We ran HSE06 on monoclinic BaW2O6 [C2/m] (remark: without LO-TO splitting) and found that its maximum zone-center phonon frequency (no LO-TO splitting) is 787 cm⁻¹.

When cubic BaSnO3 [Pm-3m] is calculated with r2SCAN (remark: without LO-TO splitting), the maximum zone-center phonon frequency (no LO-TO splitting) is 615 cm⁻¹. Experiment gives it a highest zone-centre phonon of 723 cm⁻¹ (cubic perovskite, single crystal, LO3 mode, flux-grown, far-IR spectroscopy).

When trigonal Cu2SiSe3 [P3_1] is calculated with r2SCAN+D4 (remark: without LO-TO splitting), the maximum zone-center phonon frequency (no LO-TO splitting) is 438 cm⁻¹.

When monoclinic SrMg2Al2N4 [Cm] is calculated with r2SCANh (remark: without LO-TO splitting), the maximum zone-center phonon frequency (no LO-TO splitting) is 786 cm⁻¹.

We ran r2SCAN+rVV10 on orthorhombic Ba2CoO3 [Immm] (remark: without LO-TO splitting) and found that its maximum zone-center phonon frequency (no LO-TO splitting) is 510 cm⁻¹.

When orthorhombic Sr2Ti3O8 [Cmm2] is calculated with HSE06 (remark: without LO-TO splitting), the maximum zone-center phonon frequency (no LO-TO splitting) is 793 cm⁻¹.

When monoclinic Na2MnSiO4 (sodium manganese silicate) [Pc] is calculated with r2SCAN (remark: without LO-TO splitting), the maximum zone-center phonon frequency (no LO-TO splitting) is 939 cm⁻¹.

When orthorhombic HfTiO4 (hafnium titanate) [P2_12_12] is calculated with r2SCANh (remark: without LO-TO splitting), the maximum zone-center phonon frequency (no LO-TO splitting) is 813 cm⁻¹.

We ran r2SCAN+U on scheelite-type sodium cerium molybdate [I-4] (remark: without LO-TO splitting) and found that its maximum zone-center phonon frequency (no LO-TO splitting) is 891 cm⁻¹.

When InAl3As4 [P-43m] is calculated with HSEsol (remark: without LO-TO splitting), the maximum zone-center phonon frequency (no LO-TO splitting) is 375 cm⁻¹.

When rhombohedral Ni2FeSbO6 [R3] is calculated with r2SCAN+U (remark: without LO-TO splitting), the maximum zone-center phonon frequency (no LO-TO splitting) is 665 cm⁻¹.

We ran HSE06 on Li2SnTeO6 [Pnn2] (remark: without LO-TO splitting) and found that its maximum zone-center phonon frequency (no LO-TO splitting) is 798 cm⁻¹.

When M'-dysprosium tantalate is calculated with r2SCAN0 (remark: without LO-TO splitting), the maximum zone-center phonon frequency (no LO-TO splitting) is 845 cm⁻¹.

When rhombohedral K3B6O10Cl (KBOC) [R3m] is calculated with r2SCANh (remark: without LO-TO splitting), the maximum zone-center phonon frequency (no LO-TO splitting) is 1452 cm⁻¹.

When Li2CoSiO4 [Pna21] is calculated with r2SCAN+U (remark: without LO-TO splitting), the maximum zone-center phonon frequency (no LO-TO splitting) is 1003 cm⁻¹.

We ran r2SCAN on Bi2Ga4O9 [Pbam] (remark: without LO-TO splitting) and found that its maximum zone-center phonon frequency (no LO-TO splitting) is 859 cm⁻¹. As measured, it has a highest zone-centre phonon of 851 cm⁻¹ (powder, FTIR absorption peak).

When tetragonal Zr3SiO8 [I-42m] is calculated with r2SCAN (remark: without LO-TO splitting), the maximum zone-center phonon frequency (no LO-TO splitting) is 847 cm⁻¹.

When monoclinic Mn2VO5 [C2/c] is calculated with r2SCAN+U (remark: without LO-TO splitting), the maximum zone-center phonon frequency (no LO-TO splitting) is 882 cm⁻¹.

We ran r2SCANh on calcium metagermanate wollastonite [P-1] (remark: without LO-TO splitting) and found that its maximum zone-center phonon frequency (no LO-TO splitting) is 963 cm⁻¹.

When tetradymite (Bi2Te2S) [R-3m] is calculated with r2SCAN+D4 (remark: without LO-TO splitting), the maximum zone-center phonon frequency (no LO-TO splitting) is 204 cm⁻¹.

When scheelite SrWO4 [I41/a] is calculated with r2SCANh (remark: without LO-TO splitting), the maximum zone-center phonon frequency (no LO-TO splitting) is 951 cm⁻¹. In the lab, SrWO4 (I41/a) shows a highest zone-centre phonon of 921 cm⁻¹ (room-temperature Raman scattering).

When tetragonal LiMgGaF6 [P4_2nm] is calculated with r2SCAN0 (remark: without LO-TO splitting), the maximum zone-center phonon frequency (no LO-TO splitting) is 627 cm⁻¹.

When monoclinic Ni2Mn3O8 [C2/m] is calculated with r2SCAN+U (remark: without LO-TO splitting), the maximum zone-center phonon frequency (no LO-TO splitting) is 717 cm⁻¹.

When Cu2Ga2TeS3 [C2] is calculated with r2SCAN+rVV10 (remark: without LO-TO splitting), the maximum zone-center phonon frequency (no LO-TO splitting) is 343 cm⁻¹.

When monoclinic Ba2Mg3F10 [C2/m] is calculated with r2SCAN (remark: without LO-TO splitting), the maximum zone-center phonon frequency (no LO-TO splitting) is 537 cm⁻¹.

When monoclinic Mg2Ge3O8 [C2/m] is calculated with r2SCAN (remark: without LO-TO splitting), the maximum zone-center phonon frequency (no LO-TO splitting) is 767 cm⁻¹.

When orthorhombic distrontium silicide [Pnma] is calculated with HSEsol (remark: without LO-TO splitting), the maximum zone-center phonon frequency (no LO-TO splitting) is 238 cm⁻¹.

We ran r2SCAN on Sr2LuRuO6 [P21/c] (remark: without LO-TO splitting) and found that its maximum zone-center phonon frequency (no LO-TO splitting) is 765 cm⁻¹.

We ran PBE0 on trigonal Sc4In2O9 [P-3c1] (remark: without LO-TO splitting) and found that its maximum zone-center phonon frequency (no LO-TO splitting) is 686 cm⁻¹.

We ran r2SCANh on monoclinic Cu2ZnSiTe3S [Cm] (remark: without LO-TO splitting) and found that its maximum zone-center phonon frequency (no LO-TO splitting) is 436 cm⁻¹.

When MgTiN2 [R-3m] is calculated with r2SCAN (remark: without LO-TO splitting), the maximum zone-center phonon frequency (no LO-TO splitting) is 697 cm⁻¹.